(1 0 0)-oriented MnGaSe₃ surface (Pnma), top layer Se, then Se and Mn by DFT (r2SCAN) -> vacuum work function 5.67 eV
(1 0 0)-oriented Sn₄TeSe₃ surface (Pm), top layer Sn, then TeSe by r²SCAN+rVV10 -> vacuum work function 3.99 eV
(2 1 1)-oriented anti-Th3P4-type Pr₄Bi₃ surface, top layer Pr, then Bi by r²SCAN+rVV10 -> vacuum work function 2.40 eV
(1 0 1)-oriented Sc₂Mg₂Ag surface (I4/mmm), top layer Sc, then Sc by DFT (r2SCAN) -> vacuum work function 3.28 eV
(10-11)-oriented Sc₂ZrO surface (P6₃/mmc), top layer a half-occupied layer of O, then Zr by DFT (r2SCAN) -> vacuum work function 3.46 eV
tungsten hemicarbide (W₂C) (Pnnm), (1 0 0) surface, top layer W, then W by DFT (r2SCAN) -> vacuum work function 4.93 eV [measured: W2C (phase not stated): work function = 4.58 eV (thermionic emission)]
FeSi2 (P4/mmm), (100) surface, ending in half a plane of Si over Fe by DFT (r2SCAN) -> vacuum work function 4.46 eV [measured: FeSi2 (Cmce): work function = 4.7 eV (film, ultraviolet photoelectron spectroscopy)]
(0 0 1)-oriented Ti3P-type Nb₃Si surface (P4₂/n), top layer Nb (out of NbSi), then Si (out of NbSi) and Nb by DFT (r2SCAN) -> vacuum work function 4.23 eV